Calculated properties

* BaPdCl4 [Pbcn]: r2SCAN+SOC spin-splitting energy ΔE (VB) 0.00 meV, valence-band linear Rashba/Dresselhaus spin-splitting coefficient 0.00 eV Å, conduction-band spin splitting Δ_c 0.00 meV, k-linear conduction-band spin-splitting coefficient 0.00 eV Å
* K2LiRhCl6 [P-3m1]: r2SCAN+rVV10 V/N 23.6 Å³ per atom
* CaAgZnGe2 [I-4m2]: DFT-r2SCAN V_zz at the Zn nucleus -2.45 ×10²¹ V/m², electric field gradient asymmetry η at the zinc nucleus 0.00, magnitude of the Zn quadrupole coupling constant 7.22 MHz, maximum zinc nuclear quadrupole resonance (NQR) frequency 2.17 MHz, V_zz at the Ge nucleus 4.12 ×10²¹ V/m², electric field gradient asymmetry η at the germanium nucleus 0.28
* Ba2Au2BiAs [P-6m2]: r2SCAN+rVV10 d_NN(Au–As) 2.74 Å, d_NN(Au–Bi) 2.74 Å, d_NN(Ba–Au) 3.49 Å
* CaAu6Sn2 [P4/mmm]: DFT-r2SCAN real part ε_1 of the complex permittivity for 633 nm light -1.7, ε″(633 nm) 24
* CaCrO4·H2O [Pbca]: DFT-r2SCAN energy separation between the two highest valence bands 0.00 eV
* CaAgGaF6 [P-31c]: DFT-HSE06 calculated bandgap 4.62 eV
* Ruddlesden-Popper Ba3Zr2S7 [I4/mmm]: DFT-HSE06 calculated E_g^dir 1.58 eV, calculated band gap with SOC 1.23 eV [measured: Ba3Zr2S7 (P42/mnm): band gap 1.28 eV (single crystal, 295 K, photoluminescence peak)]
* PtF4 [P2/c]: r2SCAN+rVV10 electron effective mass m_e* at 11° from c 4.4 m_e, electron m* (∥ b) 8.0 m_e, m_n* at 11° to the bc-plane normal 18 m_e
* Y2SbTe [R3m]: r2SCAN+rVV10 CIE 1976 lightness 62, CIELAB a* -2, color parameter b* -8, metric chroma C*_ab 8
* PtS2 [P63mc]: r2SCAN+rVV10 calculated bandgap 1.09 eV [measured: PtS2 (P-3m1): band gap 0.95 eV]
* Sc4ZrCo5 [P4/mmm]: DFT-r2SCAN enthalpy of formation -0.31 eV per atom
* Ta2RuPd6 [C2/m]: DFT-r2SCAN d_NN(Ta–Ru) 2.65 Å, d_NN(Ta–Pd) 2.66 Å, Pd–Pd nearest-neighbor distance 2.69 Å
* marcasite-type FeP2 [Pnnm]: DFT-r2SCAN 11 component of the elastic stiffness tensor in Voigt notation 447 GPa, 12 component of the elastic stiffness tensor in Voigt notation 80.9 GPa, 13 component of the elastic stiffness tensor in Voigt notation 121 GPa, 22 component of the elastic stiffness tensor in Voigt notation 487 GPa, 23 component of the elastic stiffness tensor in Voigt notation 30.5 GPa, 33 component of the elastic stiffness tensor in Voigt notation 325 GPa
* Mg4Bi [I4/m]: DFT-r2SCAN V_zz at the Mg nucleus -0.59 ×10²¹ V/m², electric field gradient asymmetry η at the magnesium nucleus 0.96, magnitude of the Mg quadrupole coupling constant 2.85 MHz, maximum magnesium nuclear quadrupole resonance (NQR) frequency 0.759 MHz, V_zz at the Bi nucleus -15.0 ×10²¹ V/m², electric field gradient asymmetry η at the bismuth nucleus 0.00
* MgRuCuGa [F-43m]: DFT-r2SCAN Ru 4d PDOS at E_F (states/eV/Ru atom) 0.83, Cu 3d PDOS at E_F (states/eV/Cu atom) 0.14, Ga 4s PDOS at E_F (states/eV/Ga atom) 0.034, Ga 4p PDOS at E_F (states/eV/Ga atom) 0.35
* Heusler Co2TiSi: DFT-r2SCAN interband imaginary permittivity ε″ at 0.5 eV 9.3, interband imaginary permittivity ε″ at 0.75 eV 7.5, interband imaginary permittivity ε″ at 1 eV 8.0, interband imaginary permittivity ε″ at 1.25 eV 11, interband imaginary permittivity ε″ at 1.5 eV 9.6, interband imaginary permittivity ε″ at 2 eV 7.5
* FeVMoO7 [P-1]: r2SCAN+U enthalpy of formation -2.00 eV per atom
* TlV3O6(SeO3)2 [P63]: DFT-r2SCAN enthalpy of formation -1.82 eV per atom
* Y2ScZrBi4 [P2/m]: r2SCAN+rVV10 average interband ε₂ between 800 and 2500 nm 11
* Ba2Mn2As2O [C2/m]: DFT-r2SCAN density of states effective mass for electrons 0.80 m_e, effective DOS N_c (T = 300 K) 1.8e+19 per cm³, ΔE to next CB (same spin) 0.60 eV, hole effective mass m_p* 0.69 m_e, DOS effective mass m*_DOS (holes) 1.7 m_e, effective density of states in the valence band at room temperature 5.4e+19 per cm³
* epsilon-Ag2V4O11 [C2/m]: DFT-r2SCAN electron m* (∥ b) 0.72 m_e, electron m* at 18° relative to the a–b plane normal 5.4 m_e
* GdCuAl [P-62m]: DFT-r2SCAN local magnetic moment on Gd 7.19 μ_B
* Cr5O12 [Pbcn]: r2SCAN+U 11 component of the elastic stiffness tensor in Voigt notation 160 GPa, 12 component of the elastic stiffness tensor in Voigt notation 36.7 GPa, 13 component of the elastic stiffness tensor in Voigt notation 39.1 GPa, 22 component of the elastic stiffness tensor in Voigt notation 112 GPa, 23 component of the elastic stiffness tensor in Voigt notation 32.2 GPa, 33 component of the elastic stiffness tensor in Voigt notation 134 GPa
* Ca2GaAl2 [C2/m]: DFT-r2SCAN resistivity × MFP, worst axis 62.7 ×10⁻¹⁶ Ω m²
* ScNiRhGe3 [I4/mmm]: DFT-r2SCAN V/N 16.2 Å³ per atom
* CaRuRhSi2 [I-4m2]: DFT-r2SCAN CIE 1976 lightness 75, CIELAB a* 2, color parameter b* 5, metric chroma C*_ab 6
* rhabdophane-type YPO4: DFT-r2SCAN enthalpy of formation -3.25 eV per atom
* C18H12FNO3 [P-1]: r2SCAN+rVV10 shifted to the HSE06 gap calculated absorption onset relative to the band gap 0.82 eV, photon energy at which the direct absorption coefficient reaches 10 μm⁻¹ 3.37 eV, direct optical absorption coefficient α at λ = 589 nm 0.41 per μm, photovoltaic efficiency limit of a 0.5 μm film from direct optical transitions 8.1 %
* CsI2Br [Pnma]: r2SCAN+rVV10 bulk modulus 12 GPa
* SrCdBiI [R-3m]: r2SCAN+rVV10 conduction-band effective mass parallel to the ab plane 0.053 m_e, electron m* (∥ c) 5.8 m_e
* KMgUBr6 [P-31c]: r2SCAN+U V/N 36.1 Å³ per atom